First-principles data

Compound, Symmetry, measured, Functional, Volume per atom [Å³/atom]
Ce-Co-In compound CeCoIn₅, P4/mmm, volume = 22.80 Å³/atom (diffraction), vdW-DF-cx, 22.2
GeK₄P₄S₁₂, C2/c, "volume = 25.91 Å³/atom (293 K, diffraction)", vdW-DF-cx, 25.3
hexagonal GePd₂, P-62m, -, rev-vdW-DF2, 15.1
cerium sulfide CeS, Fm-3m, volume = 24.11 Å³/atom (diffraction), PBE+D3, 22.2